Calculations on Li4AuCuSb2 (R3m) with GGA-PBEsol yield a lattice constant a of 4.513 Å, a lattice constant c of 22.08 Å, a density of 6.802 g/cm³, a mean distance to the nearest neighbour of 2.715 Å, a shortest distance from Li to its first shell of neighbours of 2.704 Å and a longest distance from Li to its first shell of neighbours of 3.249 Å.
Calculations on InSc2N3 (P-3m1) with GGA-PBE yield a lattice constant a of 3.247 Å, a lattice constant c of 7.848 Å, a density of 5.720 g/cm³, a mean distance to the nearest neighbour of 2.267 Å, a shortest distance from N to its first shell of neighbours of 2.248 Å and a longest distance from N to its first shell of neighbours of 2.331 Å.
With GGA-PBEsol, we obtain for Ni2Hf3Si3 (Cmcm) ((100)-plane biaxial strain: +2.4%) a lattice constant a of 3.735 Å, a lattice constant b of 9.967 Å, a lattice constant c of 13.12 Å, a density of 10.03 g/cm³, a mean distance to the nearest neighbour of 2.451 Å and a shortest distance from Hf to its first shell of neighbours of 2.699 Å. As measured, Ni2Hf3Si3 (Cmcm) has a = 3.831, b = 9.862, c = 13.003 Å (diffraction, on the paper's own axes). As measured, unstrained Ni2Hf3Si3 (orthorhombic, Cmcm) has a density of 9.97 g/cm³ (X-ray density, X-ray diffraction).
With PBE+D3(BJ), we obtain for ZrSSe (P3m1) a lattice constant a of 3.681 Å, a lattice constant c of 5.868 Å, a density of 4.878 g/cm³ and a mean distance to the nearest neighbour of 2.595 Å.
Calculations on Fe5Dy8C12 (C2/m) with GGA-PBE yield a lattice constant a of 27.68 Å, a lattice constant b of 3.566 Å, a lattice constant c of 7.204 Å and a β of the conventional cell of 91.40 °.
Calculations on orthorhombic TiLiPO5 with LDA yield a lattice constant a of 7.257 Å, a lattice constant b of 6.338 Å, a lattice constant c of 7.143 Å, a density of 3.352 g/cm³ and a mean distance to the nearest neighbour of 1.636 Å. In experiments on it, a = 7.401, b = 6.375, c = 7.235 Å (diffraction, on the paper's own axes).
With PBE+D3(BJ), we obtain for MoWSe4 (Pmmn) a lattice constant a of 3.280 Å, a lattice constant b of 12.76 Å, a lattice constant c of 5.683 Å, a density of 8.321 g/cm³, a mean distance to the nearest neighbour of 2.531 Å and a shortest distance from Mo to its first shell of neighbours of 2.530 Å.
With GGA-PBEsol, we obtain for GaInN2 (R-3m) (-3.6% biaxial strain in the (0001) plane) a lattice constant a of 3.025 Å, a lattice constant c of 15.72 Å, a density of 8.499 g/cm³, a mean distance to the nearest neighbour of 2.146 Å, a shortest distance from In to its first shell of neighbours of 2.265 Å and a longest distance from In to its first shell of neighbours of 2.265 Å.